Simulation summary

Ge7C3 in Imm2; hybrid DFT (HSE06); volume per atom 15.8 Å³ per atom
TiRh2Al3 in P4/mmm, (001)-plane biaxial strain: -0.75%; HISS; volume per atom 13.9 Å³ per atom
Y2CrN in R-3m, (0001)-plane biaxial strain: +3%; DFT (r2SCAN); volume per atom 21.4 Å³ per atom
RbSrMg4 in F-43m; MS0; volume per atom 34.0 Å³ per atom
Ti2CoAl3 in R-3m; optB88-vdW; volume per atom 14.8 Å³ per atom
Mo3In in P4/mmm; DFT (r2SCAN); volume per atom 17.0 Å³ per atom
stannite Cu2ZnSnSe4; DFT (r2SCAN); volume per atom 23.1 Å³ per atom; vs expt.: volume 22.93 Å³/atom (diffraction)
sphalerite ZnTe; DFT (r2SCAN); volume per atom 28.6 Å³ per atom; vs expt.: volume 28.22 Å³/atom (diffraction)
RbK2LaCl6 in R3, +1.5% uniaxial strain along [0001]; PET-MAD-S 1.6 (machine-learned potential); volume per atom 36.3 Å³ per atom
KErPo2 in P6_3/mmc; hybrid DFT (HSE06); volume per atom 38.0 Å³ per atom
SrNbP2O8 in C2/m; WC; volume per atom 13.4 Å³ per atom
SbInF6 in R-3; hybrid DFT (HSE06) (remark: doubtful: it relaxed to a cell whose proportions differ from the given one's by over 8%); volume per atom 19.2 Å³ per atom
Zr6Ta3Ir2Rh in Cmmm, (100)-plane biaxial strain: +1.5%; SG4; volume per atom 18.8 Å³ per atom
ordered Ga0.25In0.75N in R-3m; DFT (r2SCAN); volume per atom 11.9 Å³ per atom
ordered Sn0.25Ge0.25Si0.5O2 in Cmmm; DFT (LDA); volume per atom 9.0 Å³ per atom
ordered Ga0.5Al0.5As0.5P0.25Sb0.25 in P2; GFN1-xTB (tight binding); volume per atom 23.5 Å³ per atom